PBE+D3(BJ) run on tantalum disulfide, 2D slab, double layer, interlayer rotation 180°, S at the Ta top site finished: a-axis length = 3.306 Å, mean nearest-neighbor separation = 2.469 Å, thickness excluding van der Waals radii = 9.168 Å, centre-to-centre interlayer spacing = 6.029 Å
PBE+D3(BJ) run on zinc thioaluminate, 2D slab, double layer, interlayer rotation 180°, S at the Al top site finished: a-axis length = 3.631 Å, mean nearest-neighbor separation = 2.281 Å, thickness excluding van der Waals radii = 20.79 Å, centre-to-centre interlayer spacing = 11.79 Å
PBE+D3(BJ) run on HfSTe, 2D slab, 2L, parallel, top-layer Te over bottom-layer Hf finished: a-axis length = 3.747 Å, mean nearest-neighbor separation = 2.649 Å, thickness excluding van der Waals radii = 9.596 Å, centre-to-centre interlayer spacing = 6.370 Å
rev-vdW-DF2 run on GeBiSbTe4, 2D slab, 2L, θ = 180°, Te aligned over a deeper Te atom finished: a-axis length = 4.278 Å, mean nearest-neighbor separation = 3.004 Å, thickness excluding van der Waals radii = 25.41 Å, centre-to-centre interlayer spacing = 14.18 Å
PBE+D3(BJ) run on BiSbSTe2, 2D slab finished: a-axis length = 4.174 Å, mean nearest-neighbor separation = 2.962 Å, thickness excluding van der Waals radii = 6.964 Å
DFT-PBEsol run on tetragonal rutile vanadium dioxide finished: a-axis length = 4.554 Å, c lattice constant = 2.816 Å, volumetric mass density = 4.716 g/cc, mean nearest-neighbor separation = 1.913 Å, average distance from V to its 6 nearest neighbors = 1.917 Å; vs experiment: a = 4.54 Å (rutile, X-ray diffraction), density 4.65 g/cm³ (tetragonal, theoretical density)
PBE+D3(BJ) run on W4Se7S (Cm) finished: a-axis length = 26.07 Å, length of lattice vector b = 3.264 Å, c lattice constant = 5.652 Å, volumetric mass density = 9.336 g/cc, mean nearest-neighbor separation = 2.503 Å, angle β between the conventional lattice vectors a and c = 102.5 °
DFT-PBE run on Ga3AsSb2 (P3m1) finished: a-axis length = 4.292 Å, c lattice constant = 10.50 Å, volumetric mass density = 5.229 g/cc, mean nearest-neighbor separation = 2.588 Å, average distance from Ga to its 4 nearest neighbors = 2.629 Å
PBE+D3(BJ) run on VPO3, 2D slab (remark: doubtful: a missing or small moment may come from starting with too little spin, or none) finished: a-axis length = 4.689 Å, mean nearest-neighbor separation = 1.671 Å, thickness excluding van der Waals radii = 2.863 Å
DFT-PBE run on CsNaAu2 (P4/mmm) finished: a-axis length = 3.923 Å, c lattice constant = 8.019 Å, volumetric mass density = 7.398 g/cc, mean nearest-neighbor separation = 3.207 Å, average distance from Cs to its 14 nearest neighbors = 3.838 Å
rev-vdW-DF2 run on palladium bromide (C2/c) finished: a-axis length = 12.76 Å, length of lattice vector b = 3.981 Å, c lattice constant = 6.578 Å, volumetric mass density = 5.400 g/cc, mean nearest-neighbor separation = 2.462 Å, angle β between the conventional lattice vectors a and c = 101.4 °; vs experiment: b = 3.96 Å (X-ray diffraction, on the paper's own axes); PdBr2 (amorphous): density 5.173 g/cm³ (288 K)
PBE+D3(BJ) run on WSSe, 2D slab, double layer, interlayer rotation 180°, S at the Se top site finished: a-axis length = 3.219 Å, mean nearest-neighbor separation = 2.454 Å, thickness excluding van der Waals radii = 10.07 Å, centre-to-centre interlayer spacing = 6.807 Å